DFT results

Within DFT (PBEsol), Mg4ZnS5 (R-3m) (lattice fixed to that of Mg4ZnSe5) is found to have a theoretical Eg^dir of 1.871 eV. Within DFT (PBEsol), AgAlTiSe4 (I-4) is found to have a theoretical Eg^dir of 1.309 eV. NiCl2 (nickel chloride) (P21/c) was studied in optPBE-vdW (remark: doubtful: the gap is so narrow that the bands may be crossed or inverted), where its theoretical Eg^dir equals 0.268 eV. Experiment gives NiCl2 (R-3m) a band gap of 4.7 eV (single crystal, 100 K, photoconductivity). B4BiAsSb2 (Amm2) ((001) biaxial strain, ε = -0.8%) was studied in hybrid DFT (HSE06), where its theoretical Eg^dir equals 1.127 eV, its median optical transition energy E_med equals 5.624 eV, its strain energy equals 1.633 meV per atom and its direction-averaged in-plane stress σip (positive for tension) equals -1.888 GPa.